crystal; symmetry; case; theory; volume per atom [Å³ per atom]; measured
AgBaP; P6_3/mmc; -; PET-OMAD-S (machine-learned potential); 25; volume 25.76 Å³/atom (diffraction)
SnGeSeTe; R3m; pressurized to 0.5 GPa; DFT (r2SCAN); 28; -
Al3N2As; I-4m2; -; SG4; 14; -
rocksalt PbSe; -; under biaxial strain of -1% in the (110) plane; rVV10; 30; unstrained PbSe (Fm-3m): volume 28.71 Å³/atom (diffraction)
InScS3; P2_1/m; -; rVV10; 25; -
Ba2Sr2Zn; P4/mmm; -; DFT (r2SCAN); 54; -
Ni6SnPb; Cmmm; -; AM05; 13; -
Fr6Te2SeS; P3; -; DFT (r2SCAN); 50; -
RhPt; Pm-3m; -; DFT (PBEsol); 15; -
half-Heusler YPdSb; F-43m; -3.6% biaxial strain in the (001) plane; MS1; 22; -
Ga2B2As2PSb; P2; -; TPSSh; 19; -
WTaSe2Te2; P3m1; under biaxial strain of +1% in the (0001) plane; r2SCAN+rVV10; 24; -